* CaAgP (P-62m): GGA-PBEsol cell volume per atom 19.2 Å³ per atom; vs observed: volume = 19.93 Å³/atom (diffraction)
* Ag6In8BiSb (Cm): PET-MAD-S 1.6 (machine-learned potential) Hill-averaged shear modulus G_H 6.23 GPa, Young's modulus (Voigt–Reuss–Hill average) 17.94 GPa, max. Γ phonon freq. (computed cell) 151.5 cm⁻¹, excess enthalpy over a mechanical mixture of Pm Ag3In4Sb and Pm Ag3In4Bi -0.452 meV per atom
* GeSi2N4 (P21/m), (010) surface, 5.9 Å film: PBE0@PBE IP 7.45 eV
* Cd9Zn2HgS12 (Cm): GGA-PBE m_h* (harmonic average over directions) 0.336 m₀